PtRhTi$_{2}$ [P4/mmm]; PET-OMat-S (machine-learned potential) (remark: without LO-TO splitting); top zone-centre optical mode: 287 1/cm
AlPtTi$_{2}$ [I4/mmm]; DFT (PBEsol) (remark: without LO-TO splitting); top zone-centre optical mode: 352 1/cm
CaCuO$_{2}$ [P4/mmm], under 5 GPa; PET-OMAD-S (machine-learned potential) (remark: without LO-TO splitting); top zone-centre optical mode: 622 1/cm [observed: CaCuO2 (infinite-layer, P4/mmm): highest zone-centre phonon 573 cm⁻¹ (film, 300 K, infrared reflectivity)]
half-Heusler MgNiSb [F$\bar{4}$3m]; PET-OMAD-S (machine-learned potential) (remark: without LO-TO splitting); top zone-centre optical mode: 260 1/cm
antifluorite Na$_{2}$S; PET-OMAD-S (machine-learned potential) (remark: without LO-TO splitting); top zone-centre optical mode: 199 1/cm
C$_{2}$SiTi [P3m1]; PET-OMAD-S (machine-learned potential) (remark: without LO-TO splitting); top zone-centre optical mode: 727 1/cm
perovskite cesium cadmium fluoride; DFT (PBEsol) (remark: without LO-TO splitting); top zone-centre optical mode: 374 1/cm
cubic Ca$_{3}$Cl$_{3}$P, ε$_{biax}$ = -1.5% in the (001) plane; DFT (PBEsol) (remark: without LO-TO splitting); top zone-centre optical mode: 302 1/cm